Simulation summary

rev-vdW-DF2 gives MoSSe [P6₃mc, No. 186] (+2.4% isotropic strain within the (0001) plane) a volume of 20.2 Å³/atom. PBEsol gives LuYSi₂O₇ [C2, No. 5] (under 6 GPa) a maximum first-shell bond length around oxygen of 1.634 Å and a volume change of -3.939 %. optB88-vdW predicts that ZnCa₂N₂ [I4/mmm, No. 139] (+1.2% [110] uniaxial strain) has a volume of 16.1 Å³/atom. In the lab, unstrained ZnCa2N2 (I4/mmm) shows a volume of 16.26 Å³/atom (diffraction). PBE predicts that ordered PbS₀.₂Te₀.₈ [I4/mmm, No. 139] (under 2 GPa) has a directionally averaged hole effective mass (harmonic mean) of 0.124 m_0. PBE gives ordered In₀.₇₅Al₀.₂₅P [Amm2, No. 38] a cell length a of 4.129 Å, a unit-cell edge length b of 8.261 Å, a c-axis length of 11.69 Å, a density of 4.127 g/cc, a mean nearest-neighbour distance of 2.480 Å and a shortest center-to-vertex distance in the Al coordination polyhedron of 2.412 Å. PBEsol predicts that VNbO4 [Cmmm] has a density of 5.346 g/cc, a mean nearest-neighbour distance of 1.970 Å, a cell length a of 6.568 Å, a unit-cell edge length b of 6.662 Å, a c-axis length of 2.951 Å and a mean bond length between the V site and its 6 nearest neighbours of 1.964 Å. PBEsol predicts that cesium hexafluorobromate (CsBrF₆) [R3̄, No. 148] (remark: without LO-TO splitting) has a highest phonon wavenumber at q = 0 (without LO–TO splitting) of 551 1/cm. In the lab, it shows a highest zone-centre phonon of 562 cm⁻¹ (powder, Raman). PET-MAD-S 1.6 (machine-learned potential) gives Ga₃Hf₅ [P6₃/mcm, No. 193] (-1.2% isotropic strain within the (0001) plane) a strain energy per atom of 5.091 meV/atom and a ⟨σ_∥⟩ (tension positive) of -3.526 GPa. PBE predicts that CuAu₃ [Pm3̄m, No. 221] (remark: without LO-TO splitting) has a highest phonon wavenumber at q = 0 (without LO–TO splitting) of 151 1/cm. WC predicts that mercury(II) arsenide (Hg₃As₂) [Pn3̄m, No. 224] has a density of states within about 0.2 eV of the Fermi energy of 0.526 states/eV per atom. revPBE predicts that Zn₃Cd₂Se₂Te₃ [Cm, No. 8] has a directionally averaged hole effective mass (harmonic mean) of 0.193 m_0. optB88-vdW predicts that Mg [Fm-3m] has a density of states within about 0.2 eV of the Fermi energy of 0.486 states/eV per atom, a Fermi velocity averaged over the Fermi surface of 11.11 10⁵ m/s, a Voigt–Reuss–Hill shear modulus of 13.94 GPa, a Young's modulus (Voigt–Reuss–Hill average) of 36.52 GPa, a C11 of 44.13 GPa and a C12 of 26.01 GPa. Experiment gives Mg (hcp, P63/mmc) a shear modulus of 16.6 GPa. Experiment gives Mg (hexagonal, P63/mmc) a Young's modulus of 45 GPa. LDA predicts that Ti₃NbSe₈ [P4̄m2, No. 115] (under 1 GPa) (remark: doubtful) has a density of states within about 0.4 eV of the Fermi energy of 0.672 states/eV per atom and a spin polarization near the Fermi level of 17.64 %. PBE gives rutile germanium dioxide (+1.5% [110] uniaxial strain) (remark: without LO-TO splitting) a highest phonon wavenumber at q = 0 (without LO–TO splitting) of 773 1/cm. In experiments on unstrained GeO2 (rutile, P42/mnm), the highest zone-centre phonon is 870 cm⁻¹ (B2g Raman). PBE predicts that GeSc₂Te₄ [I4̄m2, No. 119] (remark: without LO-TO splitting) has a highest phonon wavenumber at q = 0 (without LO–TO splitting) of 212 1/cm. PBE predicts that Cr2S3 [R-3] (on the lattice of Cr2Se3) has a magnetization M of 1.20 μB per atom. SevenNet-l3i5 (machine-learned potential) predicts that SnZrPb₂O₆ [I4mm, No. 107] has a volume of 14.7 Å³/atom. PBE gives a 2D sheet of Sc₂SeTe₂ (uniaxial strain ε_yy = +3%, y in-plane and ⊥ shortest lattice vector) a valence band maximum below the vacuum level of 5.35 eV. PBEsol predicts that In₃TiO₆ [R3, No. 146] (+1.2% [112̄0] uniaxial strain) has an average strain perpendicular to the loading direction of -0.461 %. MACE-MPA-0 (machine-learned potential) gives copper(II) sulfide (CuS) [P4₂/mmc, No. 131] a volume of 18.0 Å³/atom. Measurements on CuS (P63/mmc) find a volume of 17.01 Å³/atom (diffraction). SevenNet-l3i5 (machine-learned potential) gives Li2YInO4 [I-4m2] a volume of 12.2 Å³/atom. HSEsol predicts that a 2D sheet of zirconium trisulfide (ZrS₃) has a calculated energy gap of 1.91 eV. optB86b-vdW gives Sn₂ZnNi [P3̄m1, No. 164] a D(E_F) of 0.401 states/eV per atom and a Fermi velocity averaged over the Fermi surface of 8.735 10⁵ m/s. r²SCAN gives Zr2Al [I4/mcm] (+0.5% biaxial strain in the (001) plane) a calculated energy gap of 0.00 eV. In the lab, unstrained Zr2Al (phase not stated) shows a band gap of 0 eV (metallic, no gap). PET-OMAD-S (machine-learned potential) predicts that 3C-silicon carbide [F4̄3m, No. 216] has a volume of 10.3 Å³/atom. Measurements on it find a volume of 10.35 Å³/atom (diffraction). r²SCAN gives PdCo₂ [P3̄m1, No. 164] (+1.5% [0001] uniaxial strain) a calculated energy gap of 0.00 eV. r²SCAN gives Ga₂YN₃ [Cm, No. 8] a calculated direct gap E_g,dir of 1.693 eV. PET-MAD-S 1.6 (machine-learned potential) predicts that AlBaSi [P6̄m2, No. 187] (remark: without LO-TO splitting) has a highest phonon wavenumber at q = 0 (without LO–TO splitting) of 418 1/cm. BKS (force field) predicts that silica (SiO₂) [P6₂22, No. 180] (-3% isotropic strain within the (101̄0) plane) has a strain energy per atom of 18.08 meV/atom and a ⟨σ_∥⟩ (tension positive) of -6.988 GPa. vdW-DF2 predicts that LaFe4P12 [Im-3] (+1% biaxial strain in the (001) plane, other dimensions held) (remark: doubtful) has a density of states within about 0.4 eV of the Fermi energy of 0.302 states/eV per atom. r²SCAN+rVV10 gives ordered W₀.₅Mo₀.₅Te₂ [P6̄m2, No. 187] (under 1.5 GPa) a volume of 24.9 Å³/atom. revPBE+U+D4 gives ZnMg₂O₃ [P3̄m1, No. 164] (remark: without LO-TO splitting) a highest phonon wavenumber at q = 0 (without LO–TO splitting) of 593 1/cm.